Calculated properties

| Compound | Space group | System | Method | Remark | Result | measured |
|---|---|---|---|---|---|---|
| boron sulfide (B2S3) | Cmc2_1, orthorhombic | - | MACE-MPA-0 (machine-learned potential) | - | bulk modulus B 73 GPa | - |
| Cu2 Eu2 In1 | Immm, orthorhombic | - | DFT (PBEsol) | - | magnetization M 2.79 μB per atom | - |
| Cd1 In2 O6 Pb1 | R3, rhombohedral | - | LAK | doubtful: it includes the strain energy of another functional's geometry | enthalpy of formation -1.62 eV/atom | - |
| F6 Tl2 V1 | Fm-3m, cubic | -0.8% uniaxial strain along [111] | MACE-MPA-0 (machine-learned potential) | - | average volume per atom 19.2 Å3/atom | - |
| Au5 Lu1 | F-43m, cubic | - | DFT (PBEsol) | - | crystal density 17.20 g/cc; average distance from each atom to its closest neighbor 2.858 angstrom; lattice constant a 7.650 angstrom; average Lu-site bond length (16 nearest neighbors) 3.207 angstrom | - |
| C-type lutetium pyrosilicate | - | at 8 GPa | DFT (PBEsol) | - | average volume per atom 11.9 Å3/atom | Lu2Si2O7 (C2/m) at ambient pressure: volume 12.51 Å³/atom (293 K, diffraction) |
| Ca2RhCuGa | Imm2 | - | LDA (VWN) | - | calculated energy band gap 0.00 eV | - |
| indium tantalate (InTaO4) | Cmmm, orthorhombic | +4.5% biaxial strain in the (001) plane, other dimensions held | SCAN+rVV10 | - | strain energy 56.68 meV per atom; avg. in-plane stress (+ = tension) 15.63 GPa | - |
| C3 Si2 | I-4m2, tetragonal | - | DD-RSH-CAM | - | calculated energy band gap 2.30 eV | - |
| Hg2 S4 Sn1 Zn1 | I-42m, tetragonal | - | PET-OMAD-S (machine-learned potential) | doubtful: the cell is unstable against strain in DFT | C11 69.26 GPa; C12 60.13 GPa; C13 47.76 GPa; C33 51.46 GPa; C44 -4.68 GPa | - |
| Al1 O6 W1 Y1 | P312, trigonal | - | r2SCAN meta-GGA | - | enthalpy of formation -3.08 eV/atom | - |
| Ba1 Ga1 Mg2 Zn1 | I4mm, tetragonal | - | r2SCAN meta-GGA | - | crystal density 4.123 g/cc; average distance from each atom to its closest neighbor 2.862 angstrom; lattice constant a 4.763 angstrom; unit cell dimension c 11.40 angstrom; average Zn-site bond length (5 nearest neighbors) 2.823 angstrom | - |
| zinc oxide (ZnO) | R3m, rhombohedral | +4.5% uniaxial strain along [0001] | DFT (PBEsol) | - | minimum optical phonon frequency ω_min at the Γ point (imaginary modes negative) 77.90 1/cm | - |
| zinc titanium nitride (ZnTiN2) | I-42d, tetragonal | +3.38% shear strain between [001] and [100] | DFT (PBEsol) | without LO-TO splitting | highest Γ-point phonon frequency 758 1/cm | - |
| Br1 La3 O4 | P4/mmm, tetragonal | - | optB86b-vdW | - | enthalpy of formation -3.50 eV/atom | - |
| Ba1 O4 Pb2 Sr1 | P4/mmm, tetragonal | - | DFT-LDA | - | bulk modulus B 104 GPa | - |
| Cd1 S3 Te2 Zn4 | R3m, rhombohedral | -0.75% biaxial strain in the (11-20) plane | HSE06 hybrid DFT | - | calculated energy band gap 1.28 eV | - |
| C4 Ge1 Pb2 Si2 Sn1 | P1, triclinic | +1% uniaxial strain along [001], other dimensions held | r2SCAN meta-GGA | without LO-TO splitting | highest Γ-point phonon frequency 721 1/cm | - |
| Sc2 Se2 Te1 | Immm, orthorhombic | - | DFT (PBEsol) | - | bulk modulus B 46 GPa | - |
| As1 F4 | P1, triclinic | at 3 GPa | HSE06+D3(BJ) | - | calculated energy band gap 6.55 eV | - |
| Sc6 Si1 Sn2 Te3 | C2/m, monoclinic | at 0.5 GPa | r2SCAN meta-GGA | without LO-TO splitting | highest Γ-point phonon frequency 297 1/cm | - |
| AuLiCu2 | P4/mmm | - | PET-OMAD-S (machine-learned potential) | - | polycrystalline shear modulus in the Voigt-Reuss-Hill approximation 45.77 GPa; E_Hill 120.8 GPa; C11 140.5 GPa; C12 94.27 GPa; C13 91.25 GPa; C33 172.5 GPa | - |
| Sc2Te2S | R-3m | - | HSE06+D3(BJ) | without LO-TO splitting | highest Γ-point phonon frequency 301 1/cm | - |
| Hf2 N6 Nb1 Zr3 | P-6m2, hexagonal | - | DFT (PBEsol) | - | average volume per atom 11.4 Å3/atom | - |
| ZnSn3O4 | Pmm2 | - | r2SCAN+rVV10 | without LO-TO splitting | highest Γ-point phonon frequency 572 1/cm | - |
| Mn1 S4 V2 | P-1, triclinic | - | SevenNet-0 (machine-learned potential) | not the ground state | polycrystalline shear modulus in the Voigt-Reuss-Hill approximation 43.28 GPa; E_Hill 99.31 GPa; maximum phonon frequency at Γ (simulation cell) 359.2 1/cm; ν_H 0.147; speed of sound (longitudinal, polycrystalline) 4.871 km/s; transverse sound velocity v_t of the polycrystalline aggregate 3.133 km/s | - |
| ScRhIn5 | P4/mmm | - | PET-OMAD-S (machine-learned potential) | - | minimum optical phonon frequency ω_min at the Γ point (imaginary modes negative) 73.60 1/cm | - |
| B4 P3 Sb1 | P3m1, trigonal | +1% uniaxial strain along [1-100], other dimensions held | HSE12s | - | calculated direct band gap 1.782 eV; strain energy 1.470 meV per atom; σ_uniaxial (tensile > 0) 3.595 GPa | - |
| Au1 K1 S2 | Pmmm, orthorhombic | - | r2SCAN meta-GGA | - | effective mass of electrons 0.36 m0 | - |
| Cr5 Se6 Ti1 | P-31m, trigonal | - | DFT (PBEsol) | doubtful | enthalpy of formation -0.38 eV/atom | - |
| strontium aluminate (SrAl2O4) | Pnma, orthorhombic | at 2.5 GPa | SevenNet-0 (machine-learned potential) | - | average volume per atom 10.3 Å3/atom | SrAl2O4 (P21) at ambient pressure: volume 13.71 Å³/atom (diffraction) |
| Ir1 Ti2 Zn5 | I4/mmm, tetragonal | - | DFT (PBEsol) | - | near-Fermi-level density of states (DOS, window half-width ≈ 0.4 eV) 0.729 states/eV per atom; maximum phonon frequency at Γ (simulation cell) 287.6 1/cm | - |